DFT results

Calculations on Ba₂CuF₆ [#64] with r2SCAN+U+rVV10 yield a volume of 14.8 Å³/atom. Measurements on Ba2CuF6 (Cmce) find a volume of 15.09 Å³/atom (diffraction). With r2SCAN, we obtain for a (112̄3) slab of In₃CrO₆ [#148] (remark: may be polar) a specific surface energy of 1.41 J m⁻².